Calculated properties

[DFT (PBEsol)] AlCuMo2 (#139): ab-plane ρ × λ = 7.281 10⁻¹⁶ Ω m², (ρλ)_c = 14.32 10⁻¹⁶ Ω m²
[r2SCAN+D3(BJ)-ATM] CdZnPtRh (#47) (remark: doubtful): average Fermi velocity = 6.913 10⁵ m/s
[M06-SX] Heusler HfPd2Al (Fm-3m): theoretical bandgap = 0.0 eV; vs measured: band gap 0 eV (L2_1, a metal, no gap)
[HSE06+D3(BJ)] Bi2Sr3Se6 (#166), -1.5% [1-100] uniaxial strain, lateral dimensions fixed: theoretical bandgap = 1.3 eV
[hybrid DFT (HSE06)] β-mercury sulfide, under uniaxial strain of +0.5% in the [001] direction: theoretical minimum direct energy gap = 0.403 eV, strain-induced change in total energy = 0.416 meV per atom, uniaxial stress (+ tensile, − compressive) = 0.240 GPa; vs measured: HgS (F-43m): optical gap 0.54 eV (film, absorption edge from transmission and reflection)
[PET-OMAD-S (machine-learned potential)] AlInBP3 (#31) (remark: without LO-TO splitting): highest-frequency Γ mode without LO–TO splitting = 675 cm-1
[HISS] beta-Zn2P2O7 (C2/m): theoretical bandgap = 7.1 eV
[TASK] c-hafnium(IV) nitride, +3% [110] uniaxial strain, lateral dimensions fixed: theoretical bandgap = 1.7 eV; vs measured: unstrained Hf3N4 (I-43d): band gap 1.8 eV (at an unstated temperature, by x-ray absorption and emission)